r2SCAN+D4 gives Al2SeTe in P-3m1 a calculated band gap of 1.32 eV. r²SCAN predicts that the (110) face of half-Heusler CuMgSb in F-43m has a work function of 3.92 eV. a learned potential, which relaxed it where DFT didn't gives Ca4O5Zn in I4/m a volume, as a learned potential alone relaxes it of 12.88 Å³ per atom, a formation energy, as a learned potential alone relaxes it of -2.932 eV per atom and an energy above rivals, as a learned potential alone relaxes it of 65 meV per atom. r²SCAN gives Bi2CuKS4 in R3m a volume of 24.5 Å³/atom. In the lab, Bi2CuKS4 (Cmc21) shows a volume of 24.71 Å³/atom (diffraction). r²SCAN predicts that Y5I in P-3m1 has a largest atomic moment of 0.28 μB, a magnetisation of 0.06 T, a size of the spin polarisation at Fermi level of 17 % and a lead of parallel spins over the best other order of -49 meV per magnetic atom. r²SCAN predicts that the (111) face of B1 indium(II) selenide (alternative termination) has a work function of 3.96 eV. In experiments on InSe (R3m), the work function is 4.5 eV ((001) face, XPS secondary-electron cutoff). r²SCAN gives PtRh2RuV4 in Pm a density of 10.76 g/cm³, an energy above competing phases of 37 meV/atom, a cohesive energy of 5.63 eV/atom and a states at Fermi level of 0.48 per eV per atom. r²SCAN predicts that the (100) face of CuRaSi in P213 has a surface energy of 0.65 J/m2. r²SCAN predicts that AcPt2Si2 in P4/nmm has a volume of 19.2 Å³/atom. r2SCAN+rVV10 gives the (110) face of GaInO6Te in P42nm a semilocal ionisation energy of 8.15 eV and a semilocal electron affinity of 6.35 eV. band alignment (HSE06, as a correction to r2SCAN+rVV10) gives the (100) surface of IF5 in I4 (against: CdTe) a barrier for electrons from CdTe by HSE06 of -0.31 eV, a barrier for holes from CdTe by HSE06 of 5.25 eV and a limiting barrier from CdTe by HSE06 of -0.31 eV. r²SCAN gives strontium zincate (SrZnO2) in Pnma a net moment of 0.00 μB/atom.